Simulation summary

Task: estimate the r²SCAN result for Ta3W2C5 (001) [Immm] (slab thickness = 15.5 Å).
Answer: D(E) averaged from about 0.2 eV below to about 0.2 eV above EF 0.356 states/eV per atom

Task: estimate the MS1 result for the neutral Ge_V defect in SrGeV2O8 [P-3] (36-atom supercell).
Answer: computed largest spacing between adjacent energy levels near the Fermi level 3.402 eV and computed highest occupied to lowest unoccupied eigenvalue gap 0.000 eV

Q: What does HSE give for the neutral V_Zr defect in HfZrNi4 [F-43m] (24-atom simulation cell, with respect to the elemental phases) (remark: doubtful: it includes the strain energy of another functional's geometry)?
A: The defect formation enthalpy ΔHf is 0.18 eV.

Q: What does r²SCAN give for the Al_Be defect in Fr2BeSe2 [Ibam] (on 1 of 6 sublattice sites)?
A: The computed largest spacing between adjacent energy levels near the Fermi level is 2.151 eV and the computed highest occupied to lowest unoccupied eigenvalue gap is 0.000 eV.

Q: What does PET-OMat-S (machine-learned potential) give for Ti2MoC3 [Pnma]?
A: The incompressibility is 272 GPa.

Task: estimate the HISS result for Mg4La2PtAg [Amm2].
Answer: D(E) averaged from about 0.2 eV below to about 0.2 eV above EF 0.413 states/eV per atom

Q: What does HSE give for the Na_Al defect in chalcopyrite silver aluminum diselenide [I-42d] (on 1 of 8 sublattice sites)?
A: The computed largest spacing between adjacent energy levels near the Fermi level is 2.190 eV and the computed highest occupied to lowest unoccupied eigenvalue gap is 0.000 eV.
When undoped AgAlSe2 (chalcopyrite, I-42d) is measured, the band gap is 2.55 eV.

Task: estimate the MACE-MPA-0 (machine-learned potential) result for Ta5Te4 [I4/m].
Answer: elastic stiffness constant C44 51.34 GPa, highest Gamma-point phonon wavenumber of the calculated cell 162.4 cm^-1, ν (Hill average) 0.085, polycrystalline longitudinal elastic wave velocity vl 2.172 km s⁻¹, aggregate shear-wave velocity VS 1.462 km s⁻¹ and Debye temperature from elastic wave velocities 169.8 K

Q: What does r2SCAN+rVV10 give for the Fe_Ni defect (site 1 of 2) in Co2Ni2Cu3 [R3m] (25% Fe doping)?
A: The D(E) averaged from about 0.4 eV below to about 0.4 eV above EF is 0.681 states/eV per atom, the degree of spin polarisation around EF is -57.94 %, the total spin magnetic moment of the cell is 11.88 μ_B and the largest atomic spin magnetic moment is 2.869 μ_B.

Q: What does r2SCAN+SOC give for the Sr_Ba defect in BaRh2Zn2 [I4/mmm] (on 1 of 5 sublattice sites)?
A: The D(E) averaged from about 0.4 eV below to about 0.4 eV above EF is 0.496 states/eV per atom.

Q: What does GGA-PBEsol give for the neutral Ti_i defect in Ba2ZrTiO6 [Fm-3m] (30-atom supercell) (remark: doubtful: the moment doesn't fit the electron count, so bands are partly filled on this k-mesh)?
A: The computed largest spacing between adjacent energy levels near the Fermi level is 2.427 eV and the computed highest occupied to lowest unoccupied eigenvalue gap is 0.000 eV.
As measured, undoped Ba2ZrTiO6 (alloy, Pm-3m) has a band gap of 3.3 eV (diffuse reflectance).

Q: What does HSE give for the neutral V_Pb defect (site 1 of 3) in Pb5Se3Te2 [Immm] (30-atom simulation cell, with respect to the elemental phases) (remark: doubtful: it includes the strain energy of another functional's geometry)?
A: The defect formation enthalpy ΔHf is 2.41 eV.

Q: What does PET-OMAD-S (machine-learned potential) give for SrY3In2 (110) [Pmc21] (slab thickness = 9.3 Å)?
A: The surface energy γ is 0.98 J m-2.

Q: What does GGA-PBEsol give for Mn2Fe5Co [P-6m2]?
A: The computed Eg is 0.00 eV.

Q: What does GGA-PBEsol give for YZn2Ga2 [P4/nmm]?
A: The V/N is 17.5 Å³ per atom.

Q: What does HSE give for In2SnTeO8 (010) [Cmmm] (slab thickness = 10.5 Å) (remark: doubtful: it includes the strain energy of another functional's geometry)?
A: The surface energy γ is 0.55 J m-2.

Task: estimate the vdW-DF3-opt2 result for Mg2ScSn [P4/mmm].
Answer: D(E) averaged from about 0.4 eV below to about 0.4 eV above EF 0.404 states/eV per atom

Q: What does GGA-PBEsol give for BaMgGa4 [P6/mmm]?
A: The heat of formation is -0.36 eV/atom.

Q: What does r²SCAN give for GaAl4P2As3 [Imm2] (remark: doubtful)?
A: The conduction-band effective mass is 0.38 mₑ.

Q: What does GGA-PBEsol give for a (100) film of BeCN2 (thickness t ≈ 9 Å (ordered-cell indices), Si substitution at the outermost C sites)?
A: The computed direct band gap is 0.450 eV.

Q: What does HSE give for the neutral P_Ga defect (site 5 of 6) in Ga2PSb [P1] (24-atom supercell)?
A: The computed highest occupied to lowest unoccupied eigenvalue gap is 0.000 eV.

Q: What does vdW-DF-cx give for V2WFe4Ga [Pmmm] (remark: doubtful)?
A: The computed Eg is 0.00 eV.

Q: What does HSE give for IrSbTe [Pca21]?
A: The computed Eg is 1.10 eV.

Q: What does HISS give for IrNiCu5 [Cm]?
A: The D(E) averaged from about 0.4 eV below to about 0.4 eV above EF is 0.316 states/eV per atom.

Task: estimate the r²SCAN result for the neutral V_Na defect (site 2 of 2) in Na2InBiI6 [R3] (40-atom simulation cell, with respect to the elemental phases).
Answer: defect formation enthalpy ΔHf 2.89 eV

Q: What does r2SCAN+D3(BJ) give for Hg3STe2 (010) [Cmc21] (slab thickness = 7.7 Å)?
A: The surface energy γ is 0.23 J m-2.

Q: What does GAM give for the Cr_W defect in triclinic copper(II) tungstate (on 1 of 4 sublattice sites) (remark: not the ground state; doubtful: the moment doesn't fit the electron count, so bands are partly filled on this k-mesh)?
A: The total spin magnetic moment of the cell is 1.118 μ_B and the largest atomic spin magnetic moment is 0.227 μ_B.

Task: estimate the r2SCAN+D3(BJ) result for CaFAt [P4/nmm].
Answer: V/N 25.4 Å³ per atom

Q: What does HSE give for CrRh2 (010) [Cmcm] (slab thickness = 20.5 Å)?
A: The D(E) averaged from about 0.2 eV below to about 0.2 eV above EF is 0.790 states/eV per atom.

Q: What does r²SCAN give for a neutral In vacancy (site 1 of 5) in In5N2As2Sb [Cm] (30-atom cell)?
A: The D(E) averaged from about 0.4 eV below to about 0.4 eV above EF is 0.278 states/eV per atom.

Q: What does r²SCAN give for a neutral Sb vacancy (site 1 of 2) in La5YSb6 [C2/m] (36-atom cell)?
A: The D(E) averaged from about 0.4 eV below to about 0.4 eV above EF is 0.267 states/eV per atom.

Task: estimate the LDA result for Au4In2Sb (0001) [R-3m] (slab thickness = 13.2 Å).
Answer: D(E) averaged from about 0.2 eV below to about 0.2 eV above EF 0.370 states/eV per atom